First-principles data

| formula | symmetry | system | observed | functional | remark | result |
|---|---|---|---|---|---|---|
| AlB2-type HfB₂ | P6/mmm, hexagonal | pressurized to 16 GPa | - | DFT-PBE | - | lowest ω_opt(Γ) (< 0 if imaginary) 473.4 cm-1 |
| Ni3 Pd1 Si4 | Pm, monoclinic | - | - | GFN1-xTB (tight binding) | doubtful: it relaxed to a cell whose proportions differ from the given one's by over 8% | lowest ω_opt(Γ) (< 0 if imaginary) 70.45 cm-1 |
| Ca1 Ge4 Mg7 | P4̄3m, cubic | lattice parameters set to CaMg₇Si₄ values | - | PET-OMAD-S+D3(BJ) (machine-learned potential) | - | lowest ω_opt(Γ) (< 0 if imaginary) 110.8 cm-1 |
| CaZrSb2 | R-3m | - | - | MACE-MPA-0 (machine-learned potential) | - | lowest ω_opt(Γ) (< 0 if imaginary) 110.2 cm-1 |
| ordered Mg₀.₅Zn₀.₅O | R3m, rhombohedral | biaxially strained by +2% in the (101̄0) plane | - | DFT-PBE | - | lowest ω_opt(Γ) (< 0 if imaginary) 114.5 cm-1; average ε∞ 3.873; mean long-wavelength refractive index 1.968 |
| In1 Ti1 | P4/mmm, tetragonal | lattice parameters set to TiAl values | - | PET-OMat-S (machine-learned potential) | - | lowest ω_opt(Γ) (< 0 if imaginary) 213.5 cm-1 |
| Hf1 Mn1 V1 | Imma, orthorhombic | - | - | MACE-MPA-0 (machine-learned potential) | - | lowest ω_opt(Γ) (< 0 if imaginary) 114.5 cm-1 |
| InAl2P3 | P3m1 | -3.6% biaxial strain in the (0001) plane, other dimensions held | - | DFT-PBEsol | - | lowest ω_opt(Γ) (< 0 if imaginary) 54.40 cm-1; average ε∞ 8.904 |
| Si | - | free-standing 2D crystal | - | PBE+D3(BJ) | - | lowest ω_opt(Γ) (< 0 if imaginary) -129.1 cm-1 |
| N4 Si2 Sn1 | Imma, orthorhombic | - | - | PET-MAD-S 1.6+D3(BJ) (machine-learned potential) | - | lowest ω_opt(Γ) (< 0 if imaginary) 132.7 cm-1 |
| hexagonal BaTiO₃ | P6₃/mmc, hexagonal | - | - | DFT-PBEsol | doubtful | lowest ω_opt(Γ) (< 0 if imaginary) -84.66 cm-1 |
| brookite TiO₂ | Pbca, orthorhombic | biaxially strained by +1.5% in the (100) plane | - | rigid-ion Morse (force field) | - | lowest ω_opt(Γ) (< 0 if imaginary) 145.2 cm-1 |
| Nb1 V2 W1 | Fm3̄m, cubic | - | - | DFT-PBEsol | - | lowest ω_opt(Γ) (< 0 if imaginary) 180.9 cm-1 |
| Mo1 N2 Ta1 | P6̄m2, hexagonal | - | - | MACE-MPA-0 (machine-learned potential) | - | lowest ω_opt(Γ) (< 0 if imaginary) -43.81 cm-1 |
| As1 Ga3 P2 | Imm2, orthorhombic | - | - | r2SCAN+D3(BJ)-ATM | - | lowest ω_opt(Γ) (< 0 if imaginary) 91.64 cm-1; average ε∞ 9.907; mean long-wavelength refractive index 3.148 |
| As2 In3 P1 | I4̄m2, tetragonal | - | - | GFN1-xTB (tight binding) | - | lowest ω_opt(Γ) (< 0 if imaginary) 23.54 cm-1 |
| InAl2BSb4 | R3m | - | - | PET-MAD-S 1.6 (machine-learned potential) | - | lowest ω_opt(Γ) (< 0 if imaginary) 31.65 cm-1 |
| rhombohedral LiNbO₃ | R3c, rhombohedral | - | electronic permittivity 4.5 (single crystal, at 1060 nm, square of refractive index at 1.06 um), refractive index 2.29 (single crystal, at 633 nm, listed as n0), size of the birefringence 0.086 (single crystal, at 633 nm) | DFT-PBEsol | - | lowest ω_opt(Γ) (< 0 if imaginary) 149.0 cm-1; average ε∞ 5.482; mean long-wavelength refractive index 2.341; extraordinary minus ordinary refractive index -0.036 |
| As6 Nb5 | P6₃/mcm, hexagonal | - | - | PET-OMat-S (machine-learned potential) | - | lowest ω_opt(Γ) (< 0 if imaginary) -73.05 cm-1 |
| ordered Ge₀.₂₅Si₀.₇₅ | P2/m, monoclinic | biaxially strained by +2.4% in the (001) plane | - | DFT-r2SCAN | - | lowest ω_opt(Γ) (< 0 if imaginary) 89.49 cm-1 |
| willemite-II Si₃N₄ | I4̄3d, cubic | pressurized to 15 GPa | Si3N4 (P63/m) at ambient pressure: electronic permittivity 4 | DFT-PBE | - | lowest ω_opt(Γ) (< 0 if imaginary) 272.9 cm-1; average ε∞ 4.601 |
| Al1 B1 N2 | P4̄m2, tetragonal | [100], [001] shear strain component = +1.2% | - | DFT (LDA) | - | lowest ω_opt(Γ) (< 0 if imaginary) 435.5 cm-1 |
| In1 N3 Sc1 Y1 | I4mm, tetragonal | biaxially strained by +2% in the (100) plane | - | PET-OMAD-S (machine-learned potential) | - | lowest ω_opt(Γ) (< 0 if imaginary) 98.58 cm-1 |
| cubic BaF₂ | - | - | electronic permittivity 2.12 (295 K, infrared reflectivity) | DFT-PBE | - | lowest ω_opt(Γ) (< 0 if imaginary) 170.1 cm-1; average ε∞ 2.317 |